RhTeCl (C2/m): calculated and measured properties

Band gap. Calculations give 1.77 eV with GW (G0W0 from HSE06), 1.66 eV with DFT-HSE06, 0.58 eV with DFT (LDA), 1.75 eV with HSE06+D3, 0.57 eV with rev-vdW-DF2, 1.22 eV with evGW0@PBEsol, 1.47 eV with GW (G0W0 from r²SCAN), 1.10 eV with HLE17, 0.86 eV with PBEsol+DMFT, 0.69 eV with optB88-vdW, 1.35 eV with evGW0, 0.56 eV with vdW-DF3-opt2, 1.60 eV with HSEsol and 0.90 eV with r²SCAN+rVV10. Experiment gives 0.7 eV (295 K, transmission EELS excitation onset).